First-principles data

crystal & space group & case & method & remark & result & observed \\
\hline
Bi2PN & P1 & - & r2SCAN+rVV10 & - & enthalpy of formation -0.08 eV atom⁻¹ & - \\
Al$_{2}$CoGa & Pnma & - & r2SCAN & - & atomic volume 14.1 A^3/atom & - \\
N$_{8}$Nb$_{4}$Zr$_{3}$ & R3m & - & r2SCAN & - & magnetization M 0.00 μB per atom & - \\
Cr$_{4}$Ga$_{3}$Ni & P-4m2 & double counting: fixed, bands: pbesol, kelvin: 600 & PBEsol+DMFT at 600 K with a fixed double counting, paramagnetic & - & DMFT spectral gap in the paramagnetic state 0.0 eV; DMFT mass renormalization 3.07; linear specific-heat coefficient γ (DMFT, per f.u.) 72.2 mJ/(mol K²); largest long-lived local moment along one axis in paramagnetic DMFT 1.72 μB; highest DMFT-calculated instantaneous local moment along the quantization axis 2.69 μB & - \\
orthorhombic As1 Na1 O5 Tc1(011) & Pnma, No. 62 & - & r2SCAN & - & ionization potential 4.22 eV & - \\
AgF$_{2}$MnO$_{4}$Sb & P2$_{1}$/c & - & r2SCAN+U & - & enthalpy of formation -1.72 eV atom⁻¹ & - \\
bixbyite O$_{3}$Y$_{2}$ & - & - & HSE06 & - & calculated band-gap energy 5.65 eV & band gap 5.6 eV (cubic) \\
F$_{4}$InTi & Pna2$_{1}$ & - & r2SCAN+U & - & highest magnetic moment on any atom 0.70 μB; magnetic polarization J 0.00 T; energy advantage of parallel spin alignment over the best alternative arrangement -1 meV per magnetic atom & - \\
Al$_{5}$InMn$_{3}$ & P4/nmm & - & r2SCAN & - & atomic volume 15.3 A^3/atom & - \\
As$_{2}$CaGe$_{2}$ & R-3m & - & r2SCAN & - & atomic volume 22.5 A^3/atom & - \\
CrTeI & Pmmn & (001) surface & r2SCAN+rVV10 & - & surface energy σ 0.13 J/m² & - \\
Gd2IrO5 & C2/m & - & r2SCAN & without spin-orbit coupling & calculated band-gap energy 0.00 eV & - \\
F$_{4}$N$_{2}$NiO$_{2}$ & C2/m & - & r2SCAN+rVV10 & - & energy advantage of parallel spin alignment over the best alternative arrangement -71 meV per magnetic atom & - \\
CO$_{6}$SnZn$_{2}$ & R-3m & - & r2SCAN+rVV10 & - & magnetization M 0.00 μB per atom & - \\
Fe$_{2}$S$_{4}$Zn & Ama2 & - & HSE06 & - & calculated band-gap energy 1.43 eV & - \\
BaFeO$_{10}$Si$_{4}$ & P4/ncc & - & r2SCAN+U & - & bulk modulus B$_{0}$ 89 GPa & bulk modulus 62 GPa (gillespite I (tetragonal), single crystal, isothermal, static compression) \\
CuS$_{4}$ScTc & Imm2 & - & r2SCAN & - & shear modulus of elasticity 37 GPa; modulus of elasticity in tension 98 GPa & - \\
O$_{6}$SnTiY$_{2}$ & P2$_{1}$/m & - & r2SCAN+rVV10 & - & enthalpy of formation -3.30 eV atom⁻¹ & - \\
MoAl12 & Im-3 & (111) surface & r2SCAN & - & electron work function 4.33 eV & - \\
CaMg2Be6Al3N9 & P63 & - & r2SCAN & - & bulk modulus B$_{0}$ 186 GPa & - \\
C$_{2}$O$_{2}$Ta$_{3}$ & R-3m & - & r2SCAN+rVV10 & - & magnetization M 0.00 μB per atom & - \\
In$_{3}$K & I-4m2 & - & r2SCAN & - & enthalpy of formation -0.21 eV atom⁻¹ & - \\
(01-11)-oriented Cr$_{2}$H$_{5}$Mn$_{3}$ surface & P-3m1 & - & r2SCAN & - & surface energy σ 1.13 J/m² & - \\
MnNiSi & P-62m & - & r2SCAN & the magnetic order is undecided & magnetization M 1.09 μB per atom & MnNiSi (Pnma): saturation moment per atom 0.8733 μB (saturation magnetization) \\
ScIrO4 & P21/c & - & r2SCAN & - & shear modulus of elasticity 74 GPa; modulus of elasticity in tension 196 GPa & - \\
AsSbZr & C2/m & - & r2SCAN+rVV10 & - & atomic volume 21.9 A^3/atom & - \\
La2MgPtSe5 & P21 & - & r2SCAN+rVV10 & - & theoretical density 6.69 g/cm3; formation energy ΔE$_{cp}$ relative to the most competing phases 78 meV per atom; cohesive energy of the solid 4.97 eV atom⁻¹ & - \\
BFe$_{6}$Si$_{2}$ & P-62m & - & r2SCAN & - & highest magnetic moment on any atom 2.45 μB; magnetic polarization J 1.61 T; absolute value of the spin polarization at E$_{F}$ 47 %; energy advantage of parallel spin alignment over the best alternative arrangement 61 meV per magnetic atom & - \\
AuCoCuSe$_{3}$ & P2$_{1}$/c & - & r2SCAN+rVV10 & - & atomic volume 17.4 A^3/atom & - \\
LiAlCl4 & P21/c & - & r2SCAN0 & - & magnetization M 0.00 μB per atom & - \\
AlAs$_{4}$Mn$_{3}$Mo & Pm & - & r2SCAN+rVV10 & - & enthalpy of formation -0.34 eV atom⁻¹ & - \\
C$_{4}$I$_{5}$K$_{4}$Pt$_{2}$Rb$_{5}$ & C2/m & - & rev-vdW-DF2 & - & magnetization M 0.00 μB per atom & - \\